tetragonal Sr2AlSbO6 (P4/mmm) | HSE06 hybrid DFT | computed Eg (direct) 4.02 eV | volumetric mass density 5.91 g/cm^3 | decomposition energy (negative if stable) 51 meV per atom
cubic Nb6ZnTe (Pm-3) | r2SCAN meta-GGA | computed Eg 0.0 eV
hexagonal RhSb (P63/mmc) | r2SCAN+rVV10 | volumetric mass density 9.84 g/cm^3 | decomposition energy (negative if stable) 15 meV per atom | cohesive energy per atom 4.83 eV atom⁻¹ | total density of states (TDOS) at EF 0.42 per eV per atom; vs measured: RhSb (Pnma): density = 10.27 g/cm³ (X-ray)
Rb3Lu2(AsO4)3 (C2) | r2SCAN meta-GGA | total (electronic + ionic) dielectric constant 10
LiZr2N3 (Cmcm) | r2SCAN meta-GGA | volume per atom 14 Å3/atom
cubic ordered Mg0.25Zn0.75S (P-43m) | r2SCAN meta-GGA | E_f -1.1 eV atom⁻¹
Sr2In (Pnma) | r2SCAN meta-GGA | volume per atom 39 Å3/atom
orthorhombic LaPS (Pnma) | r2SCAN meta-GGA | volumetric mass density 4.78 g/cm^3 | decomposition energy (negative if stable) -66 meV per atom | cohesive energy per atom 5.33 eV atom⁻¹
rhombohedral barium hexachloroplatinate (BaPtCl6) (R-3m) | HSE06 hybrid DFT | computed Eg (direct) 2.74 eV
BaSmO(BO3) (P-6m2) | r2SCAN meta-GGA | hydrostatic piezoelectric charge coefficient 0.0 pC/N | largest shear piezoelectric strain constant 26.8 pC/N | max. thickness-shear k² 14.0 %
δ-zinc chloride | r2SCAN+rVV10 | E_f -1.4 eV atom⁻¹; vs measured: formation enthalpy = -415.1 kJ/mol (at 298 K)
orthorhombic In2SnI4 (Pbam) | r2SCAN+rVV10 | magnetic moment per atom 0.0 μ_B/atom
orthorhombic Ge2ON2 (Cmc21), gap: HSE06, wavelength: 589, thickness: 500 | r2SCAN+rVV10 with independent particles and HSE06's gap, where absorption reaches 1 per μm (remark: by direct transitions alone, 0.27 eV above the indirect gap) | E(α = 1 μm⁻¹) 4.75 eV
tetragonal RaBaSn2O6 (P4/mmm) | DD-r2SCANH with spin-orbit coupling | smallest vertical gap relative to the band gap Eg, both from DD-r2SCANH 0.15 eV
Pb2TiO4 (Fmm2) | r2SCAN+rVV10 | volume per atom 14 Å3/atom
KNa2B3O6 (C2/c) | r2SCAN meta-GGA | volumetric mass density 2.47 g/cm^3 | decomposition energy (negative if stable) 17 meV per atom | cohesive energy per atom 5.65 eV atom⁻¹